First-principles data

At the PET-OMAD-S (machine-learned potential) level, CdAlSbTe [R3m] shows a volume of 31 Å³/atom.

According to DFT (r2SCAN), tetragonal BaAuSb [I4₁md] has a volume of 31 Å³/atom. Experimentally, BaAuSb (P63/mmc) has a volume of 30.23 Å³/atom (diffraction).

According to PET-OMat-S (machine-learned potential), Mg2Zn3 [R-3m] has an elastic constant C44 of 21.10 GPa, a Poisson's ratio (Hill average) of 0.332, a longitudinal speed of sound in a polycrystal of 3.992 km/s, a transverse speed of sound in a polycrystal of 2.004 km/s and an elastic Debye temperature of 255.4 K.

According to DFT (r2SCAN), tetragonal ScZrV₂Sb₂ [I4mm] has a density of states within about 0.2 eV of the Fermi level of 0.529 states/eV per atom.

According to DFT-PBEsol, cubic NaCaCoH₆ [F-43m] (remark: without LO-TO splitting) has a top optical phonon of 1864 cm-1.

At the DFT-PBEsol level, Zn5S3SeTe [Imm2] shows an elastic Debye temperature of 299.0 K.

At the DFT (r2SCAN) level, bixbyite diindium trioxide [Ia-3] (+3% biaxial strain in (111), no Poisson relaxation) shows a mean in-plane stress, positive in tension of 9.705 GPa.

At the rVV10 level, tetragonal In₂CdF₄ [I4/mmm] shows a hole mass (harmonic mean over directions) of 0.758 m_e, a shear modulus (Hill average) of 18.54 GPa, a Young's modulus (Hill average) of 47.22 GPa, an elastic constant C11 of 68.71 GPa and an elastic constant C12 of 44.13 GPa.

At the PET-OMAD-S (machine-learned potential) level, monoclinic Cd₂ZnSTe₂ [Cm] shows a mean lattice thermal conductivity at 300 K of 4.960 W/(m K) and a mean lattice thermal conductivity at 300 K with a single isotope of each element of 5.059 W/(m K).

At the DFT-PBEsol level, orthorhombic AgAu [Pmma] shows a transverse speed of sound in a polycrystal of 1.552 km/s and an elastic Debye temperature of 203.8 K.

At the PET-OMat-S (machine-learned potential) level, monoclinic Ta₁₀NbV [C2/m] shows a bulk modulus of 184 GPa.

At the DFT (r2SCAN) level, orthorhombic Ba₂AuSb [Amm2] shows a volume of 37 Å³/atom.